Computed values

Task: estimate the r²SCAN result for CaZn2(PO4)2 [P-1].
Answer: bulk modulus K 68 GPa

Task: estimate the r2SCAN+rVV10 result for BeAl2SiN4 [#7].
Answer: bulk modulus K 223 GPa

Task: estimate the r2SCAN+U result for NiO2 [R-3m].
Answer: bulk modulus K 65 GPa

Q: What does r²SCAN give for Ti4V3Mn5 [Amm2]?
A: The bulk modulus K is 110 GPa.

Q: What does r²SCAN give for lithium iron arsenide (LiFeAs) [#129]?
A: The bulk modulus K is 51 GPa.
Experimentally, it has a bulk modulus of 57.3 GPa (powder, X-ray diffraction in a helium-loaded diamond anvil cell).

Q: What does r2SCAN+rVV10 give for BaSnSb2 [Pnma]?
A: The bulk modulus K is 27 GPa.

Task: estimate the r2SCAN+rVV10 result for AgCuHgSnTe4 [#82].
Answer: bulk modulus K 48 GPa

Q: What does r²SCAN give for KNaNb2O6 [Pm]?
A: The bulk modulus K is 134 GPa.
Experimentally, KNaNb2O6 (alloy, Amm2) has a bulk modulus of 127.7 GPa (resonant ultrasound spectroscopy).

Q: What does r²SCAN give for CdBeSe2 [#33]?
A: The bulk modulus K is 64 GPa.

Task: estimate the r²SCAN result for TiV6Cr [Pm-3].
Answer: bulk modulus K 167 GPa

Task: estimate the r²SCAN result for Sc2Se3 [Fddd].
Answer: bulk modulus K 52 GPa

Task: estimate the r²SCAN result for HfMoZn4 [#216].
Answer: bulk modulus K 153 GPa

Q: What does r²SCAN give for MgCdS2 [#115]?
A: The bulk modulus K is 60 GPa.

Q: What does r²SCAN give for YHf3N4 [P63/mmc]?
A: The bulk modulus K is 242 GPa.

Q: What does r²SCAN give for Hf5Si3N [#193]?
A: The bulk modulus K is 173 GPa.

Q: What does r²SCAN give for NaMg3Hg2 [#51]?
A: The bulk modulus K is 42 GPa.

Task: estimate the r²SCAN result for Sc2SbS [Pnma].
Answer: bulk modulus K 83 GPa

Task: estimate the r²SCAN result for manganochromite (manganese(II) chromite).
Answer: bulk modulus K 189 GPa
Experimentally, it has a bulk modulus of 212 GPa (powder, 300 K, synchrotron XRD in helium-loaded diamond-anvil cell).

Q: What does r2SCAN+U give for wurtzite CoO [P63mc]?
A: The bulk modulus K is 144 GPa.
Measurements on CoO (Fm-3m) find a bulk modulus of 180 GPa.

Task: estimate the r²SCAN result for La4GeAsTe2 [#10].
Answer: bulk modulus K 60 GPa

Task: estimate the r²SCAN result for Sr2RuTaO6 [#14].
Answer: bulk modulus K 185 GPa

Q: What does r²SCAN give for K2GeSi6O15 [Cc]?
A: The bulk modulus K is 51 GPa.

Task: estimate the r²SCAN result for dolomite-type BaTi(BO3)2 [R-3].
Answer: bulk modulus K 106 GPa

Task: estimate the r²SCAN result for ZrCoBe [Cmcm].
Answer: bulk modulus K 154 GPa